DFT results

Q: What does r²SCAN give for CrFeNiZn [P4mm, no. 99]?
A: The density of states within about 0.2 eV of the Fermi energy is 0.668 states/eV per atom, the mean Fermi speed is 2.830 10⁵ m/s, the spin polarization P close to the Fermi level is -39.57 % and the maximum spin magnetic moment on a single atom is 3.299 Bohr magnetons.

Q: What does PBE give for platinum manganese [Pm3̄m, no. 221] (remark: not the ground state)?
A: The density of states within about 0.2 eV of the Fermi energy is 0.555 states/eV per atom, the mean Fermi speed is 6.253 10⁵ m/s, the spin polarization P close to the Fermi level is -36.81 % and the maximum spin magnetic moment on a single atom is 3.821 Bohr magnetons.
As measured, MnPt (P4/mmm) has an ordered moment of 4.3 μB (powder, for Mn, 295 K, neutron diffraction).

Q: What does PBEsol give for PtNiSi [F4̄3m, no. 216]?
A: The density of states within about 0.2 eV of the Fermi energy is 0.602 states/eV per atom and the mean Fermi speed is 6.723 10⁵ m/s.

Q: What does rev-vdW-DF2 give for In₄C₂Ge [R3m, no. 160] (remark: doubtful: the k-mesh, or the interpolation on it, may be too coarse)?
A: The density of states within about 0.2 eV of the Fermi energy is 0.307 states/eV per atom.

Q: What does LDA give for TaIrCoNi [Pmmm, no. 47]?
A: The density of states within about 0.2 eV of the Fermi energy is 0.787 states/eV per atom, the mean Fermi speed is 2.535 10⁵ m/s, the spin polarization P close to the Fermi level is -20.83 % and the maximum spin magnetic moment on a single atom is 0.297 Bohr magnetons.

Q: What does PBEsol give for ThNi₂Ge₂ [I4/mmm, no. 139] (+1.5% (001) biaxial strain, out-of-plane dimension fixed)?
A: The density of states within about 0.2 eV of the Fermi energy is 0.565 states/eV per atom, the strain energy Es is 7.686 meV per atom and the average in-plane stress (tensile positive) is 4.749 GPa.

Q: What does PBE give for Pd3Cu3Sn2 [R-3m] (on the lattice of Co3Cu3Sn2)?
A: The density of states within about 0.2 eV of the Fermi energy is 0.269 states/eV per atom.

Q: What does vdW-DF-cx give for CaCuP [P6₃/mmc, no. 194]?
A: The density of states within about 0.2 eV of the Fermi energy is 0.143 states/eV per atom.

Task: estimate the PBE+SOC result for L10 PtPd [P4/mmm, no. 123] (+0.75% biaxial strain parallel to (001)).
Answer: density of states within about 0.2 eV of the Fermi energy 1.645 states/eV per atom and mean Fermi speed 3.081 10⁵ m/s

Q: What does PW91 give for ordered Ge₀.₅Sn₀.₅TiC [P3m1, no. 156]?
A: The density of states within about 0.2 eV of the Fermi energy is 0.456 states/eV per atom.

Task: estimate the BLYP result for ordered PdGe₀.₅Si₀.₅ [P4/mmm, no. 123] (under 8 GPa pressure).
Answer: density of states within about 0.2 eV of the Fermi energy 0.526 states/eV per atom and mean Fermi speed 6.109 10⁵ m/s

Q: What does LAK give for NbZr₂O₆ [P3̄m1, no. 164] (+1.2% biaxial strain parallel to (0001)) (remark: doubtful: the average over energy may be far from the value at the Fermi level itself, and can even change the other way)?
A: The density of states within about 0.2 eV of the Fermi energy is 0.702 states/eV per atom.

Task: estimate the PBEsol result for ordered Ta₀.₅Nb₀.₅W [Pmmm, no. 47].
Answer: density of states within about 0.2 eV of the Fermi energy 0.678 states/eV per atom, mean Fermi speed 6.583 10⁵ m/s, direction-averaged ωp 7.959 eV and ρ × λ (directional average) 6.627 10⁻¹⁶ Ω m²

Q: What does PBEsol give for rock-salt hafnium(III) nitride?
A: The density of states within about 0.2 eV of the Fermi energy is 0.300 states/eV per atom, the mean Fermi speed is 11.03 10⁵ m/s, the GH is 168.2 GPa, the Hill Young's modulus EH is 423.4 GPa, the elastic modulus C11 is 645.9 GPa and the elastic modulus C12 is 115.0 GPa.
Experimentally, it has a shear modulus of 202 GPa (cubic), a Young's modulus of 411 GPa (rock salt), a C11 of 679 GPa (rock salt) and a C12 of 119 GPa (295 K, neutron scattering).

Task: estimate the PBE result for L12 TiCo3 [Pm-3m].
Answer: density of states within about 0.2 eV of the Fermi energy 1.090 states/eV per atom, mean Fermi speed 2.467 10⁵ m/s, spin polarization P close to the Fermi level -73.83 % and maximum spin magnetic moment on a single atom 1.125 Bohr magnetons

Q: What does PBEsol give for Co4InBi [P-6m2]?
A: The density of states within about 0.2 eV of the Fermi energy is 1.726 states/eV per atom, the spin polarization P close to the Fermi level is -61.29 % and the maximum spin magnetic moment on a single atom is 1.296 Bohr magnetons.